According to PBE, zinc-blende CdTe in F-43m (+1% biaxial strain in the (111) plane) has a strain energy of 1.260 meV per atom and an average in-plane stress (σxx + σyy)/2 (tensile > 0) of 0.649 GPa.
At the LDA level, ordered Hf0.75Ti0.25S2 in P2/m, No. 10 (remark: doubtful: the gap is so narrow that the bands may be inverted) shows a harmonic average of the effective mass of holes over crystal directions of 0.540 mₑ.
At the MACE-MPA-0 (machine-learned potential) level, Ta2K2P3Cl3 in Amm2, No. 38 shows a volume of 23.1 A^3/atom.
At the PBE+U level, SrCrSi3O9 in Cc shows a volume of 13.0 A^3/atom.
At the PBEsol level, o-HfO2 in Pca2_1, No. 29 (+1% (001) biaxial strain) shows a calculated smallest direct gap of 4.558 eV. When unstrained HfO2 (monoclinic, P21/c) is measured, the smallest direct gap is 5.61 eV (powder, 300 K, diffuse reflectance).
At the LAK level, the titanium molybdenum nitride TiMoN2 in R-3m, No. 166 shows a DOS within ~0.2 eV of EF of 0.509 states/eV per atom and a mean Fermi velocity ⟨vF⟩ of 5.374 10⁵ m/s.
At the PET-OMAD-S (machine-learned potential) level, the bismuth indium nitride Bi2InN3 in I4/mmm, No. 139 shows a lowest zone-center optical phonon frequency (negative if imaginary) of -192.6 cm-1.
At the PBEsol level, ordered Sn0.3Si0.7 in R3m, No. 160 shows a volume of 24.0 A^3/atom.
According to PET-OMat-S (machine-learned potential), ordered Ga0.8In0.2N in R-3m, No. 166 (-0.5% (0001) biaxial strain) has a volume of 10.3 A^3/atom.
According to r2SCAN, YLaBr3Cl3 in P-6, No. 174 (biaxially strained by +2.25% in the (0001) plane, cell otherwise fixed) (remark: doubtful) has a harmonic average of the effective mass of holes over crystal directions of 1.125 mₑ.
At the PBE level, the ruthenium niobium oxide RuNbO4 in I-4m2, No. 119 shows a DOS within ~0.2 eV of EF of 0.586 states/eV per atom, a spin polarisation in the vicinity of the Fermi level of -50.33 %, a largest atomic spin magnetic moment of 0.429 Bohr magnetons and an energy relative to the Cmmm phase of 67.48 meV per atom.
According to r2SCAN, a freestanding sheet of GaBi3Se3Te3 (remark: doubtful) has a VBM depth below vacuum of 5.74 eV.
According to r2SCAN, CaPd5 in P6/mmm has a bulk elastic modulus of 129 GPa.
According to HSE06@PBE, SiO2 in I4/mmm (+0.5% biaxial strain in the (001) plane) has a calculated energy gap of 7.17 eV. In experiments on unstrained SiO2 (phase not stated), the band gap is 8.95 eV.
At the r2SCAN level, ordered Ta0.5Nb0.5N in C2/m, No. 12 (at 1.5 GPa) shows a DOS within ~0.2 eV of EF of 0.299 states/eV per atom.
At the WC level, the Y-Pt compound YPt5 in P6/mmm, No. 191 (lattice parameters set to YRh5 values) shows a calculated energy gap of 0.00 eV.
According to PBEsol, ordered Sc0.8In0.2N in R-3m, No. 166 has a conduction-band effective mass of 0.36 mₑ.
At the PBEsol level, Ta3CN2 in Amm2, No. 38 (ε_[010] = +2.25%, uniaxial) shows a volume of 11.6 A^3/atom.
At the r2SCAN+SOC level, the Ta-Zn compound TaZn2 in Fd-3m, No. 227 shows a volume of 14.5 A^3/atom.
According to CHGNet 0.3.0 (machine-learned potential), the sodium nickel titanium oxide Na2NiTiO4 in P2/m, No. 10 (-0.75% (100) biaxial strain) has a strain energy of 0.706 meV per atom and an average in-plane stress (σxx + σyy)/2 (tensile > 0) of -1.408 GPa.
According to MACE-MPA-0 (machine-learned potential), EuOs4Sb12 in Im-3 has a volume of 24.5 A^3/atom.
According to vdW-DF, Hf7CN6 in R-3m, No. 166 (-2% (0001) biaxial strain) has a DOS within ~0.4 eV of EF of 0.269 states/eV per atom.
At the rev-vdW-DF2 level, NbPI in P-6m2, No. 187 (at 1 GPa) shows a ΔV/V of -11.32 %.
According to PBE, ordered Sc0.875Al0.125N in C2/m, No. 12 has a formation energy from the elements of -1.77 eV per atom.
At the r2SCAN+rVV10 level, ordered Sc0.5Al0.25Ga0.25N in P-1, No. 2 (P-1 atomic arrangement with 80% mixed pairs) (remark: doubtful: it includes the strain energy of another functional's geometry) shows a formation energy from the elements of -1.51 eV per atom.
According to PBE, ordered Sn0.375Ge0.0625Si0.5625 in R3m, No. 160 (ε_[11-20] = -0.5%, uniaxial) has a strain energy of 0.217 meV per atom and a uniaxial stress (tension positive) of -0.518 GPa.
According to r2SCAN, Zn3Sb2 in Pn-3m has a volume of 24.8 A^3/atom.
At the r2SCAN level, pyrochlore Hf2Y2O7 (ε_[001] = -1%, uniaxial) shows a volume of 12.8 A^3/atom.
According to PET-OMat-S (machine-learned potential), CoPd3Fe2 in Amm2 (remark: without LO-TO splitting) has a highest Γ-point phonon frequency of 237 cm-1.
According to PBE, hexagonal TiBaO3 in P6_3/mmc, No. 194 (ε_[0001] = +1%, uniaxial) has an a of 5.750 Å, a cell parameter along the c axis of 14.19 Å, a D_calc of 5.718 g cm⁻³, an average distance from each atom to its closest neighbor of 2.160 Å, a minimum first-shell distance around O of 1.972 Å and a maximum distance from O to its first-shell neighbors of 2.012 Å. When unstrained TiBaO3 (hexagonal, P63/mmc) is measured, a = 5.74, c = 14.05 Å and the density is 5.8 g/cm³.
According to PBEsol, ordered Y3Sc0.5In0.5N4 in R-3m, No. 166 (-3% (10-10) biaxial strain) has an a of 3.416 Å, a cell parameter along the c axis of 63.77 Å, a D_calc of 6.384 g cm⁻³, an average distance from each atom to its closest neighbor of 2.326 Å, a minimum first-shell distance around Y of 2.328 Å and a maximum distance from Y to its first-shell neighbors of 2.433 Å.
According to PBE+D3(BJ), VMoS2Te2 in P3m1, No. 156 has a magnetic moment per atom of 0.12 μ_B/atom.